CaCrO4 in I41/amd; DFT (PBEsol); heat of formation -2.45 eV per atom; vs observed: formation enthalpy = -1379 kJ/mol (tetragonal)
trigonal Cr2MoVN4 in P3m1, +1.6% biaxial strain parallel to (0001); HSEsol+SOC; mean atomic volume 8.5 Å³/atom
trigonal TiIrAl3 in P3m1; optB88-vdW; calculated energy gap 0.00 eV
hexagonal Sc2O in P63mc; DFT (PBEsol); intrinsic resistivity at 300 K 93.8 μΩ cm
BaSrPd2Zn2 in P-3m1; HSE06 hybrid DFT; modulus of rigidity (Hill average) 19.62 GPa; polycrystalline Young's modulus (Hill) 51.45 GPa; elastic tensor component C11 82.31 GPa; elastic tensor component C12 47.56 GPa; elastic tensor component C13 28.71 GPa; elastic tensor component C33 53.25 GPa
orthorhombic Al3NP2 in Imm2; vdW-DF2; lowest zone-centre optic mode frequency (negative when imaginary) 164.4 1/cm
B1 CaO, +1% biaxial strain parallel to (110); PBEsol0 (remark: without LO-TO splitting); highest-frequency Γ mode without LO–TO splitting 291 1/cm; vs observed: unstrained CaO (Fm-3m): highest zone-centre phonon = 311 cm⁻¹
tetragonal FeIr2Cd3 in P4/mmm; r2SCAN meta-GGA (remark: not the ground state); net magnetization 0.55 μB per atom